SrLaZnNbO<sub>6</sub> (space group P1), with the lattice vectors of BaLaZnNbO<sub>6</sub> | DFT-r2SCAN (remark: without LO-TO splitting) | top zone-centre optical mode 738 cm⁻¹
CdO (space group Fm-3m), biaxial ε<sub>∥</sub> = +2.4%, (001) plane | DFT-PBEsol (remark: without LO-TO splitting) | top zone-centre optical mode 324 cm⁻¹; vs measured: unstrained CdO (rocksalt, Fm-3m): highest zone-centre phonon = 262 cm⁻¹ (infrared measurements)